First-principles data

Calculations on Ba4Hf3O10 (I4/mmm) (+2.25% shear deformation between [100] and [001]) with PBEsol yield a calculated VBM–CBM gap of 3.56 eV.

With PBEsol, we obtain for CaPd3Au2 (Cmmm) a volume per atom of 18.5 Å³ per atom.

Calculations on TaMo2 (P4/nmm) with r2SCAN yield a density of states within about 0.2 eV of the Fermi energy of 0.399 states/eV per atom, an orientationally averaged unscreened plasma frequency of 6.429 eV, an intraband plasma frequency ω_p (E ∥ ab) of 6.829 eV, a ħω_p,c of 5.543 eV, a (ρλ)_avg over directions of 10.21 10⁻¹⁶ Ω m² and an in-plane ρ_0 × λ (⊥ c) of 9.157 10⁻¹⁶ Ω m².

With TPSS, we obtain for Cu3Au-type MnNi3 (-1% [110] uniaxial strain) a density of states within about 0.2 eV of the Fermi energy of 0.842 states/eV per atom, a mean carrier speed at the Fermi energy of 3.013 10⁵ m/s, a spin polarization near E_F of 4.20 % and a largest atomic spin magnetic moment of 3.320 Bohr magnetons. In the lab, unstrained MnNi3 (Pm-3m) shows an ordered moment of 3.2 μB (for Mn, ordered alloy).

With rVV10, we obtain for zirconium disulfide (R-3m) (under biaxial strain of -1% in the (0001) plane) a volume per atom of 22.9 Å³ per atom.

Calculations on Zn2HgPI3 (Pm) with r2SCAN yield a D_calc of 5.269 g/cm³, an average distance from each atom to its closest neighbor of 2.496 Å, a lattice parameter a of 7.056 Å, a b lattice parameter of 4.390 Å, a lattice constant c of 7.561 Å and a lattice parameter β (conventional cell) of 90.67 degrees.

With PBEsol, we obtain for KBaI3 (Cmcm) a hole eff. mass (directional harmonic avg.) of 1.136 mₑ and a highest Gamma-point phonon wavenumber of the calculated cell of 113.3 cm^-1.

Calculations on YAgZnAl2 (I4mm) with PBEsol yield a second-order elastic constant C33 of 130.7 GPa, a second-order elastic constant C44 of 51.10 GPa, a Poisson's ratio (Voigt–Reuss–Hill average) of 0.298, a longitudinal sound speed in the polycrystalline material of 5.137 km/s, a polycrystalline transverse sound velocity of 2.755 km/s and a Debye characteristic temperature from elastic data of 344.9 K.

With LDA, we obtain for SrRhSn (P4/nmm) (+3% uniaxial strain along [110]) (remark: doubtful: the result may owe much to the strain of another method's geometry) a density of states within about 0.2 eV of the Fermi energy of 0.894 states/eV per atom.

With AM05, we obtain for Ti4N3O (Cmmm) (lattice parameters set to Zr4N3O values) a density of states within about 0.2 eV of the Fermi energy of 0.489 states/eV per atom.

Calculations on Bi2S2Se (R-3m) (+1.6% uniaxial strain along [1-100], other dimensions held) with rVV10 yield a calculated VBM–CBM gap of 0.52 eV.

Calculations on LuNiCuZn (R3m) with HSE06 yield a calculated VBM–CBM gap of 0.00 eV.

With LDA, we obtain for Mg2EuAs2 (P-3m1) (under biaxial strain of -1% in the (0001) plane) a density of states within about 0.2 eV of the Fermi energy of 0.928 states/eV per atom, a spin polarization near E_F of 97.84 % and a largest atomic spin magnetic moment of 6.738 Bohr magnetons.

With LDA, we obtain for Ag2ZnSiS4 (Pc) a volume per atom of 19.9 Å³ per atom.

Calculations on copper aluminum disulfide (P6_3/mmc) with r2SCAN+D4 yield a static ε_r of 9.2. Experimentally, CuAlS2 (I-42d) has a static permittivity of 7.

With HSE06, we obtain for In2AlN3 (P3m1) (-1% [0001] uniaxial strain) a calculated VBM–CBM gap of 1.43 eV.

Calculations on CoFe7 (Fm-3m) with r2SCAN (remark: doubtful) yield a formation enthalpy of 0.09 eV atom⁻¹.

With LDA, we obtain for WPt (Pmma) (on the lattice of VPt) (remark: doubtful: the average over energy may be far from the value at the Fermi level itself, and can even change the other way) a density of states within about 0.2 eV of the Fermi energy of 0.583 states/eV per atom.

With r2SCAN, we obtain for Hg2Mg4SeTe5 (P3m1) (+1.6% [11-20] uniaxial strain) a calculated minimum direct band gap of 0.241 eV.

Calculations on ZnBr3 (C2) (on the lattice of HgBr3) with PBEsol yield a minimum optical phonon frequency ω_min at the Γ point (imaginary modes negative) of 22.80 cm^-1, an orientationally averaged electronic relative permittivity ε_r,∞ of 3.435 and a mean long-wavelength refractive index of 1.853.

Calculations on YZrN2 (P4/mmm) with r2SCAN+D3(BJ) yield an in-plane ρ_0 × λ (⊥ c) of 12.08 10⁻¹⁶ Ω m² and a c-axis resistivity scaling figure of merit (ρ_0λ) of 12.52 10⁻¹⁶ Ω m².

Calculations on HfO2 (P42/nmc) (-1.2% biaxial strain in the (100) plane) with PBEsol yield an orientationally averaged electronic relative permittivity ε_r,∞ of 5.207 and a mean long-wavelength refractive index of 2.282. In the lab, unstrained HfO2 (phase not stated) shows an electronic permittivity of 4 (from refractive index squared) and a refractive index of 1.95 (infrared).

Calculations on Sc2InAl2N5 (C2/m) (under biaxial strain of +1% in the (001) plane) with r2SCAN yield a minimum optical phonon frequency ω_min at the Γ point (imaginary modes negative) of 58.69 cm^-1, an orientationally averaged electronic relative permittivity ε_r,∞ of 7.080 and a mean long-wavelength refractive index of 2.661.

Calculations on Ag9Pt (P4/mmm) with PBEsol yield a calculated VBM–CBM gap of 0.00 eV.